{"formula": "rhombohedral potassium metaniobate", "case": "+1.5% uniaxial strain parallel to [112̄0]", "xc": "DFT-PBEsol", "minimum optical phonon frequency ω_min at the Γ point (imaginary modes negative) [1/cm]": 78.03, "lattice thermal conductivity (κxx + κyy + κzz)/3 at room temperature [W/mK]": 7.845, "lattice thermal conductivity perpendicular to the c axis at room temperature [W/mK]": 7.888, "κph ∥ c at room temperature [W/mK]": 7.757, "Tr(κL)/3 at room temperature with zero isotopic mass variance [W/mK]": 7.885, "lab value": "unstrained KNbO3 (orthorhombic, Amm2): thermal conductivity 4 W/(m K)"}
{"formula": "Cl₆Na₂PbSn", "sg": "R3", "xc": "hybrid DFT (HSE06)", "computed Eg [eV]": 4.18}
{"formula": "Co₂Ge₂Y", "sg": "I4/mmm", "case": "(001) plane strained biaxially by -3%", "xc": "hybrid DFT (HSE06)", "computed Eg [eV]": 0.00}
{"formula": "L12 InPt₃", "sg": "Pm3̄m", "case": "uniaxial ε_[111] = +2.25%, ε⊥ = 0", "xc": "PET-OMAD-S (machine-learned potential)", "strain energy Es [meV atom⁻¹]": 7.292, "applied uniaxial stress (σ > 0 for tension) [GPa]": 6.318}
{"formula": "Pb₃S₂Se₄Sn₃", "sg": "P3̄m1", "xc": "rev-vdW-DF2", "c44 [GPa]": 43.62, "Poisson's ratio (Hill)": 0.254, "polycrystalline longitudinal sound velocity [km s⁻¹]": 3.639, "transverse sound velocity vt of the polycrystalline aggregate [km s⁻¹]": 2.090, "θD from elastic constants [K]": 226.8}
{"formula": "MgO₃Zn₂", "sg": "I4/mmm", "case": "(001) plane strained biaxially by -1.6%", "xc": "DFT (r2SCAN)", "lattice thermal conductivity (κxx + κyy + κzz)/3 at room temperature [W/mK]": 14.74, "lattice thermal conductivity perpendicular to the c axis at room temperature [W/mK]": 16.90, "Tr(κL)/3 at room temperature with zero isotopic mass variance [W/mK]": 15.06}
{"formula": "NbRu2Mo5", "sg": "I4/mmm", "xc": "r2SCAN+SOC", "volume [A^3/atom]": 15.4}
{"formula": "GaHfMgZn", "sg": "Pmmm", "case": "(010) plane strained biaxially by +2.25%", "xc": "hybrid DFT (HSE06)", "minimum optical phonon frequency ω_min at the Γ point (imaginary modes negative) [1/cm]": 117.0}
{"formula": "CuTe₄Zn₃", "sg": "P4̄3m", "xc": "DFT-PBEsol", "remark": "without LO-TO splitting", "maximum zone-center phonon frequency (no LO-TO splitting) [1/cm]": 188}
{"formula": "Ag₂Pd₃Zn", "sg": "P4/mmm", "xc": "PET-OMat-S (machine-learned potential)", "minimum optical phonon frequency ω_min at the Γ point (imaginary modes negative) [1/cm]": 74.66}
{"formula": "V3N", "sg": "P6322", "xc": "DFT (r2SCAN)", "remark": "without LO-TO splitting", "maximum zone-center phonon frequency (no LO-TO splitting) [1/cm]": 682}
{"formula": "Sr2RuAlO6", "sg": "Fm-3m", "case": "+1.5% biaxial strain in the (001) plane, other dimensions held", "xc": "DFT-PBEsol", "remark": "not the ground state; without LO-TO splitting", "maximum zone-center phonon frequency (no LO-TO splitting) [1/cm]": 773}
{"formula": "ScPdSi", "sg": "P-6m2", "xc": "hybrid DFT (HSE06)", "computed Eg [eV]": 0.00, "lab value": "ScPdSi (Pnma): band gap 0 eV (a metal, no gap)"}
{"formula": "Ba₂CaSSe₃Sn", "sg": "Pm", "xc": "DFT-PBEsol", "orientationally averaged electronic relative permittivity εr,∞": 7.392, "direction-averaged n(0)": 2.719}
{"formula": "Li4CuNF2", "sg": "Immm", "xc": "DFT (r2SCAN)", "hole effective mass (harmonic mean over directions) [mₑ]": 0.953}
{"formula": "tetragonal silicon(IV) sulfide", "case": "+1.12% shear, axes [110] and [001]", "xc": "HSE12", "computed Eg (direct) [eV]": 4.662}
{"formula": "HgSeSn", "sg": "Cmme", "case": "(001) plane strained biaxially by +2%, remaining dimensions unchanged", "xc": "DFT (LDA)", "density of states within about 0.2 eV of the Fermi energy [states/eV per atom]": 0.127, "direction-averaged in-plane stress σip (positive for tension) [GPa]": 2.543}
{"formula": "PbSb₄Sn₂Zn", "sg": "I4̄", "case": "4.5 GPa", "xc": "DFT-PBEsol", "density of states within about 0.2 eV of the Fermi energy [states/eV per atom]": 0.525}
{"formula": "Co₂Ge₃Ni", "sg": "C2/m", "xc": "DFT-PBEsol", "average distance from the Ge site to its first coordination shell [Å]": 2.687}
{"formula": "Ta3Fe", "sg": "P4/mmm", "xc": "DFT (LDA)", "net magnetic moment μ [μ_B/atom]": 0.08}
{"formula": "CdHg2ZnTe3S", "sg": "Pm", "xc": "MACE-MPA-0 (machine-learned potential)", "transverse sound velocity vt of the polycrystalline aggregate [km s⁻¹]": 1.510, "θD from elastic constants [K]": 158.0}
{"formula": "ordered Si₀.₅Ge₀.₅", "sg": "P3̄m1", "xc": "hybrid DFT (HSE06)", "remark": "doubtful: it includes the strain energy of another functional's geometry", "E_f [eV atom⁻¹]": 0.03}
{"formula": "tricalcium diantimonide", "sg": "P3̄m1", "xc": "DFT-PBEsol", "computed Eg [eV]": 0.34}
{"formula": "ZrIrGe", "sg": "P-62m", "xc": "SCAN+rVV10", "density of states within about 0.2 eV of the Fermi energy [states/eV per atom]": 0.493}